Simulation summary

formula  symmetry  case  theory  remark  result  experiment
LaRhSn  P-62m  -  MS2  -  density of states within about 0.2 eV of the Fermi level 0.672 states/eV per atom  -
InAuSe  No. 67  -  PBE  -  density of states within about 0.2 eV of the Fermi level 0.198 states/eV per atom  -
HfTiMo2Si4  Pmm2  -  rev-vdW-DF2  -  density of states within about 0.2 eV of the Fermi level 0.531 states/eV per atom  -
NbWMoS6  -  sheet  GFN1-xTB (tight binding)  -  density of states within about 0.2 eV of the Fermi level 0.634 states/eV per atom  -
L12 PdAu3  No. 221  -  r2SCAN+rVV10  doubtful  density of states within about 0.2 eV of the Fermi level 0.294 states/eV per atom  -
ThFe2  No. 227  at 6 GPa  LDA  -  density of states within about 0.2 eV of the Fermi level 1.524 states/eV per atom; spin polarisation near the Fermi level -50.62 %; largest spin moment on one atom 1.536 μB  -
Ta3NbCN3  No. 8  at 6 GPa  r²SCAN  -  density of states within about 0.2 eV of the Fermi level 0.269 states/eV per atom  -
SiSn  Pm-3m  -  PBEsol  -  density of states within about 0.2 eV of the Fermi level 0.551 states/eV per atom; mean Fermi velocity 13.21 10⁵ m/s  -
Hf2ZrTiN4  No. 65  -  WC  -  density of states within about 0.2 eV of the Fermi level 0.351 states/eV per atom  -
HfZrTiN3  No. 156  +2.25% biaxial (0001) strain at constant perpendicular cell length  PBE  -  density of states within about 0.2 eV of the Fermi level 0.366 states/eV per atom  -
TiMoCN  No. 156  -  WC  -  density of states within about 0.2 eV of the Fermi level 0.877 states/eV per atom; mean Fermi velocity 2.575 10⁵ m/s  -
Ti3VO6  No. 6  [010] axis strained uniaxially by +2%  PBE  -  density of states within about 0.2 eV of the Fermi level 0.399 states/eV per atom; spin polarisation near the Fermi level -5.37 %; largest spin moment on one atom 0.412 μB  -
NbTa2C2Si  No. 164  at the lattice parameters of ZrTa2C2Si  PBE  -  density of states within about 0.2 eV of the Fermi level 0.582 states/eV per atom  -
Ti3Mo3Si4  Amm2  -  r²SCAN  -  density of states within about 0.2 eV of the Fermi level 0.705 states/eV per atom  -
Mo2Rh3  No. 164  -  vdW-DF-C09  -  density of states within about 0.2 eV of the Fermi level 1.345 states/eV per atom  -
Fe2SSe  P4mm  -  LDA  -  density of states within about 0.2 eV of the Fermi level 0.638 states/eV per atom; mean Fermi velocity 2.742 10⁵ m/s  -
RuCo2Si6  No. 71  -  PBEsol  -  density of states within about 0.2 eV of the Fermi level 0.443 states/eV per atom  -
Nb2MoGe2Si4  No. 8  -  LDA (VWN)  -  density of states within about 0.2 eV of the Fermi level 0.311 states/eV per atom  -
CuZnS2  No. 156  under biaxial strain of +3% in the (0001) plane  PBEsol  -  density of states within about 0.2 eV of the Fermi level 0.508 states/eV per atom; mean Fermi velocity 3.682 10⁵ m/s; energy relative to the unstrained cell 14.82 meV/atom; mean in-plane stress, positive in tension 4.217 GPa  -
PtNi3Al4  No. 123  shear strain of +1.8% between the [001] and [110] directions  LDA (VWN)  -  density of states within about 0.2 eV of the Fermi level 0.405 states/eV per atom  -
TiSi  No. 65  under biaxial strain of -1.5% in the (001) plane  PBE  -  density of states within about 0.2 eV of the Fermi level 0.544 states/eV per atom; energy relative to the unstrained cell 3.739 meV/atom; mean in-plane stress, positive in tension -3.080 GPa  -
Ge2P2Te  -  sheet, +1.2% biaxial strain in its plane  PBEsol  doubtful  density of states within about 0.2 eV of the Fermi level 0.374 states/eV per atom  -
Ru  Im-3m  -  PBEsol  -  density of states within about 0.2 eV of the Fermi level 1.900 states/eV per atom; mean Fermi velocity 3.810 10⁵ m/s  -
SrCaRu2O6  No. 44  -  PBEsol  -  density of states within about 0.2 eV of the Fermi level 0.539 states/eV per atom; spin polarisation near the Fermi level -23.10 %; largest spin moment on one atom 0.956 μB  -
FeO  No. 225  -  r²SCAN  -  density of states within about 0.2 eV of the Fermi level 0.588 states/eV per atom; mean Fermi velocity 3.261 10⁵ m/s; spin polarisation near the Fermi level -99.97 %; largest spin moment on one atom 3.676 μB  ordered moment 4.03 μB (for Fe, for the composition Fe₀.₉₉O, at 8 K, by neutron diffraction, on a powder)
Pt2STe  -  sheet  PBEsol  -  density of states within about 0.2 eV of the Fermi level 0.556 states/eV per atom  -
Ta2W3C2N3  No. 156  under biaxial strain of +1% in the (0001) plane  r²SCAN  -  density of states within about 0.2 eV of the Fermi level 0.155 states/eV per atom  -
NiZnSn2  P-3m1  at 5 GPa  PBEsol  -  density of states within about 0.2 eV of the Fermi level 0.358 states/eV per atom; mean Fermi velocity 9.353 10⁵ m/s  -
VMoN2  No. 166  -  PBEsol  -  density of states within about 0.2 eV of the Fermi level 0.806 states/eV per atom; mean Fermi velocity 4.009 10⁵ m/s  -
GeSiCSn  No. 8  [001] axis strained uniaxially by +0.5%  PBE  -  density of states within about 0.2 eV of the Fermi level 0.285 states/eV per atom  -
MnP-type FeAs  No. 62  -  PBEsol  not the ground state  density of states within about 0.2 eV of the Fermi level 0.753 states/eV per atom; spin polarisation near the Fermi level -63.94 %; largest spin moment on one atom 0.515 μB; energy relative to the P63/mmc structure -94.54 meV/atom  ordered moment 0.5 μB (orthorhombic MnP-type, powder, for Fe, 12 K, neutron diffraction)
Hg2SeTe  R-3m  -  LDA  -  density of states within about 0.2 eV of the Fermi level 0.524 states/eV per atom; mean Fermi velocity 6.470 10⁵ m/s  -